DFT results

Within PET-OMat-S (machine-learned potential), Zn2Cd2S3Se in P3m1, trigonal is found to have a frequency of the lowest Γ-point optical mode (negative values denote imaginary frequencies) of 35.93 1/cm.
digold trioxide in Fdd2, orthorhombic was studied in PBEsol, where its a-axis length equals 10.47 Å, its b lattice parameter equals 12.82 Å, its c equals 3.909 Å, its volumetric mass density equals 11.19 g/cm3 and its average nearest-neighbor distance equals 1.979 Å. Experiment gives it a = 10.52, b = 12.827, c = 3.838 Å (diffraction, on the paper's own axes) and a density of 11.33 g/cm³.
Sn4Ge3C in P-43m, cubic was studied in SevenNet-0 (machine-learned potential), where its cell volume per atom equals 25.9 A^3/atom.
InGaSTe in Pm was studied in PET-OMat-S (machine-learned potential), where its cell volume per atom equals 30.8 A^3/atom.
Within r2SCAN, Al2K2SO3 in R-3m, rhombohedral (remark: doubtful: it includes the strain energy of another functional's geometry) is found to have a formation enthalpy of -2.44 eV per atom.
Within PBE, MnFeTe2 in P-3m1 (+1% uniaxial strain along [0001], other dimensions held) is found to have an average vF of 3.562 10⁵ m/s and a maximum local spin moment of 3.567 μB.
Sn2WZrSe4S4 in C2/m, monoclinic was studied in LDA, where its cell volume per atom equals 23.6 A^3/atom.
FePI in Pmn21, orthorhombic (-1% uniaxial deformation along [010]) was studied in PBEsol+U, where its calculated bandgap energy equals 0.70 eV.
NbZr2N3 in P-3m1, trigonal ((0001) biaxial strain, ε = +1%) was studied in PET-MAD-S 1.6 (machine-learned potential), where its E_strain equals 2.481 meV per atom and its half-trace of the in-plane stress tensor (compression negative) equals 3.496 GPa.
NbTaHfSi6 in P2, monoclinic was studied in PBE+rVV10L (remark: doubtful: it includes the strain energy of another functional's geometry), where its formation enthalpy equals -0.55 eV per atom.
Within WC, BiSbTe3 in C2, monoclinic is found to have a cell volume per atom of 32.0 A^3/atom.
Within PBE, Mg7Ta in Fm-3m is found to have a formation enthalpy of 0.17 eV per atom.